compound & symmetry & experiment & functional & MLIP-relaxed volume (no DFT relaxation) [Å³/atom] & E$_{f}$ (MLIP energy and geometry, not DFT-relaxed) [eV/atom] & MLP-predicted formation energy with respect to competing phases for a structure relaxed by the MLP only, without DFT [meV atom⁻¹] \\
\hline
tungsten cobalt boride WCo$_{2}$B & Cmcm & - & a learned potential, on a structure that the potential relaxed and DFT didn't & 10.15 & -0.235 & 49 \\
vanadium beryllium hydride V$_{2}$BeH$_{6}$ & Immm & - & a learned potential, on a structure that the potential relaxed and DFT didn't & 5.80 & -0.007 & 174 \\
hafnium niobium selenide HfNbSe & P4/nmm & - & a learned potential, on a structure that the potential relaxed and DFT didn't & 19.97 & -0.908 & 47 \\
KCd4BiAs4 & P2/m & - & a learned potential, on a structure that the potential relaxed and DFT didn't & 25.20 & -0.188 & 54 \\
TiAlAs2 & P4/nmm & - & a learned potential, on a structure that the potential relaxed and DFT didn't & 17.38 & -0.288 & 526 \\
lithium cobalt nickel hydride Li$_{3}$Co$_{2}$Ni$_{2}$H$_{4}$ & P4/nmm & - & a learned potential, on a structure that the potential relaxed and DFT didn't & 8.09 & -0.220 & 68 \\
In$_{4}$KGeSb$_{3}$ & P-43m & - & a learned potential, on a structure that the potential relaxed and DFT didn't & 31.65 & -0.121 & 112 \\
FeRhPd5AlB & P4/n & - & a learned potential, on a structure that the potential relaxed and DFT didn't & 13.59 & -0.383 & 72 \\
NaMnTe2 & Pnnm & - & a learned potential, on a structure that the potential relaxed and DFT didn't & 27.83 & -0.662 & 65 \\
intermetallic LuCo$_{2}$Tl & Pmma & - & a learned potential, on a structure that the potential relaxed and DFT didn't & 17.42 & -0.196 & 41 \\
Mn$_{2}$Cu$_{3}$AsO$_{6}$ & C2/m & - & a learned potential, on a structure that the potential relaxed and DFT didn't & 11.80 & -1.394 & 13 \\
lithium cobalt carbide Li$_{19}$Co$_{12}$C$_{2}$ & Cmmm & - & a learned potential, on a structure that the potential relaxed and DFT didn't & 15.73 & 0.035 & 51 \\
potassium chromium hydride KCrH$_{4}$ & R-3m & - & a learned potential, on a structure that the potential relaxed and DFT didn't & 11.74 & -0.030 & 95 \\
zinc scandium sulfide Zn$_{3}$Sc$_{5}$S$_{4}$ & R-3m & - & a learned potential, on a structure that the potential relaxed and DFT didn't & 17.84 & -1.377 & 116 \\
intermetallic Sc$_{3}$Ga$_{2}$ & Immm & Sc3Ga2 (I4/mcm): volume = 20.35 Å³/atom (diffraction) & a learned potential, on a structure that the potential relaxed and DFT didn't & 20.56 & -0.517 & 90 \\
cesium copper beryllium fluoride Cs$_{2}$Cu$_{3}$BeF$_{10}$ & R3m & - & a learned potential, on a structure that the potential relaxed and DFT didn't & 15.04 & -2.501 & -1 \\
ruthenium monosilicide & Pnma & RuSi (phase not stated): formation enthalpy = -84.5 kJ/mol (298 K) & a learned potential, on a structure that the potential relaxed and DFT didn't & 13.28 & -0.567 & 87 \\
vanadium cobalt hydride V$_{7}$Co$_{5}$H$_{10}$ & P4/mmm & - & a learned potential, on a structure that the potential relaxed and DFT didn't & 7.91 & -0.113 & 76 \\
Al$_{4}$RuYLaSi$_{2}$ & I4mm & - & a learned potential, on a structure that the potential relaxed and DFT didn't & 19.46 & -0.649 & 65 \\
HB$_{3}$O$_{5}$ & P2$_{1}$ & - & a learned potential, on a structure that the potential relaxed and DFT didn't & 6.69 & -2.367 & 69 \\
cobalt palladium gallium sulfide Co$_{2}$Pd$_{5}$GaS$_{2}$ & I4/mmm & - & a learned potential, on a structure that the potential relaxed and DFT didn't & 13.83 & -0.361 & 90 \\
titanium osmium copper telluride Ti$_{8}$OsCu$_{2}$Te & C2/m & - & a learned potential, on a structure that the potential relaxed and DFT didn't & 16.13 & -0.262 & 49 \\
iridium palladium arsenide IrPdAs & P4/nmm & - & a learned potential, on a structure that the potential relaxed and DFT didn't & 15.54 & -0.277 & 93 \\
bismuth orthoniobate & P3$_{1}$21 & BiNbO4 (P-1): volume = 13.55 Å³/atom (diffraction) & a learned potential, on a structure that the potential relaxed and DFT didn't & 20.02 & -1.999 & 241 \\
Si2O3S & Cmcm & - & a learned potential, on a structure that the potential relaxed and DFT didn't & 16.75 & -2.511 & 77 \\
ZnCo3Sb4O14 & P63 & - & a learned potential, on a structure that the potential relaxed and DFT didn't & 12.60 & -1.505 & 127 \\
BiPbSrNaTeSe$_{3}$ & Pmmm & - & a learned potential, on a structure that the potential relaxed and DFT didn't & 28.65 & -0.987 & 76 \\
AlHC$_{2}$O$_{6}$ & P1 & - & a learned potential, on a structure that the potential relaxed and DFT didn't & 8.94 & -1.881 & 61 \\
V$_{2}$CrFeAgKO$_{9}$ & P2$_{1}$/m & - & a learned potential, on a structure that the potential relaxed and DFT didn't & 15.75 & -2.018 & 73 \\
NaBF4 & P4/nmm & NaBF4 (Cmcm): volume = 12.11 Å³/atom (diffraction), formation enthalpy = -1774 kJ/mol, or -3.064 eV/atom (single crystal, 298 K) & a learned potential, on a structure that the potential relaxed and DFT didn't & 21.67 & -3.132 & 81 \\
Co$_{2}$Sm$_{2}$Si$_{2}$B & C2/m & - & a learned potential, on a structure that the potential relaxed and DFT didn't & 16.02 & -0.664 & 40 \\
platinum diarsenide & Pnnm & PtAs2 (Pa-3): volume = 17.70 Å³/atom (diffraction); PtAs2 (Pa-3): formation enthalpy = -176 kJ/mol (give or take 0.051, at 298 K, from decomposition pressures by torsion effusion) & a learned potential, on a structure that the potential relaxed and DFT didn't & 18.22 & -0.546 & 43 \\